Calculations on the BAlP$_{2}$ (11$\bar{2}$0) surface [R3m, no. 160] (8.8 Å film) with revTPSS yield a computed direct gap E$_{g}$,dir of 0.928 eV.
Experiment gives bulk YN (Fm-3m) a smallest direct gap of 1.45 eV (powder, optical absorption edge). Calculations on the (001) surface of rock-salt YN [Fm-3m] (7.3 Å film) with DFT-PBEsol yield a computed direct gap E$_{g}$,dir of 0.223 eV.
When bulk CsI (B2 (CsCl-type), Pm-3m) is measured, the band gap is 6.3 eV. With DFT-PBE, we obtain for the CsI (001) surface [Fm$\bar{3}$m, no. 225] (15.6 Å film) a computed direct gap E$_{g}$,dir of 4.077 eV.
In experiments on bulk Si (Fd-3m), the smallest direct gap is 3.4 eV (300 K). Calculations on the diamond cubic Si (001) surface [Fd$\bar{3}$m, no. 227] (9.5 Å film, hydrogen-capped) with DFT-HSE06 yield a computed direct gap E$_{g}$,dir of 1.987 eV.
When bulk C (diamond, Fd-3m) is measured, the smallest direct gap is 7.2 eV (298 K). Calculations on the (110) surface plane of diamond (C) (5.0 Å film, hydrogen-capped) with HSE06@PBE yield a computed direct gap E$_{g}$,dir of 3.180 eV.
Experimentally, bulk GeO2 (rutile, P42/mnm) has a band gap of 4.6 eV (single crystal, spectroscopic ellipsometry). Calculations on the (110) surface of rutile GeO2 [P42/mnm] (15.6 Å film) with r²SCAN+rVV10 yield a computed direct gap E$_{g}$,dir of 2.179 eV.
Calculations on an isolated sheet of Hf$_{2}$TiSe$_{6}$ [R$\bar{3}$, no. 148] (2 layers) with DFT-r2SCAN yield a computed direct gap E$_{g}$,dir of 0.814 eV.
With DFT (LDA), we obtain for an isolated sheet of GeSb$_{2}$SeTe$_{3}$ [R3m, no. 160] (1 layer) a computed direct gap E$_{g}$,dir of 0.713 eV.
With DFT-PBE, we obtain for the ordered Rb$_{0.5}$Na$_{0.5}$Cl$_{0.5}$I$_{0.5}$ (110) surface [P4mm, no. 99] (12.9 Å film) a computed direct gap E$_{g}$,dir of 3.959 eV.
With HSE06@PBE, we obtain for the Ba$_{2}$ZnO$_{3}$ (001) surface [C2/c, no. 15] (18.7 Å film) a computed direct gap E$_{g}$,dir of 4.002 eV.
With PBE0@PBE, we obtain for the ordered Sn$_{0.5}$Ge$_{0.5}$S$_{0.5}$Se$_{0.5}$ (11$\bar{2}$0) surface [R3m, no. 160] (8.0 Å film) a computed direct gap E$_{g}$,dir of 2.263 eV.
Calculations on the MgPbSeTe (11$\bar{2}$0) surface [R3m, no. 160] (6.4 Å film) with DFT-r2SCAN yield a computed direct gap E$_{g}$,dir of 1.016 eV.
When bulk GaAs (F-43m) is measured, the band gap is 1.43 eV (bulk). With HSE06@PBE, we obtain for the zincblende GaAs (110) surface (4.1 Å film) a computed direct gap E$_{g}$,dir of 2.374 eV.
With DFT-PBEsol, we obtain for InGa$_{5}$N$_{6}$ [P31m, no. 157] a computed direct gap E$_{g}$,dir of 1.369 eV.
With HSE06@PBE, we obtain for the CdHgZnS$_{3}$ (11$\bar{2}$0) surface [P3m1, no. 156] (8.0 Å film) a computed direct gap E$_{g}$,dir of 2.425 eV.
Experiment gives ZrO2 (monoclinic, P21/c) a smallest direct gap of 5.3 eV (electron energy loss spectroscopy). With SCAN, we obtain for anatase-type ZrO2 [I41/amd] a computed direct gap E$_{g}$,dir of 4.715 eV.